Simulation summary

CuAu-ordered Ga0.5Al0.5N, -3% uniaxial strain along [001], other dimensions held | DFT-PBEsol | wavenumber of the lowest-lying optical phonon at the Brillouin zone centre (negative if imaginary) 257.7 cm-1 | average high-frequency dielectric constant 5.124 [lab value: Ga0.5Al0.5N (alloy, P63mc): electronic permittivity = 4.4 (film, in the basal plane, infrared ellipsometry)]
monoclinic IrMn (C2/m, #12), +1.5% biaxial strain in the (001) plane, other dimensions held | DFT-PBEsol | mean NN distance 2.617 angstrom | minimum distance from Ir to its nearest neighbors 2.617 angstrom | distance from Ir to its farthest first-shell neighbor 2.723 angstrom
tetragonal Mn2SbCl (P4mm, #99) | TPSS (remark: doubtful: it includes the strain energy of another functional's geometry) | ΔH_f -0.05 eV/atom
rhombohedral Cu3Co3O8 (R-3m, #166) | DFT-PBEsol | N(E) within ~0.4 eV of E_F 0.749 states/eV per atom | spin polarisation near the Fermi level 10.56 % | largest single-site spin moment (m_max) 2.034 Bohr magnetons
monoclinic Fe4Pd2PtNi (C2/m, #12), on the lattice of Fe4Co2PtNi | DFT-PBE | net magnetization 1.59 Bohr magnetons per atom
tetragonal aluminium niobate (P-4m2, #115), at 10 GPa | DFT-PBEsol | unit-cell parameter a 3.341 angstrom | unit cell dimension c 5.003 angstrom | mass density 5.468 g/cc | mean NN distance 1.888 angstrom | minimum distance from Nb to its nearest neighbors 1.892 angstrom | distance from Nb to its farthest first-shell neighbor 1.892 angstrom
trigonal HfSeTe (P3m1, #156) | DFT (LDA) | ΔH_f -1.07 eV/atom
pyrite-type platinum diantimonide | DFT-PBEsol | ν (Hill average) 0.283 | aggregate compressional wave velocity V_P 4.341 km s⁻¹ | shear sound speed (polycrystalline) 2.389 km s⁻¹ | Debye temperature derived from elastic moduli 281.0 K [lab value: Debye temperature = 330 K (pyrite, single crystal, 0 K, calorimetric, approximate)]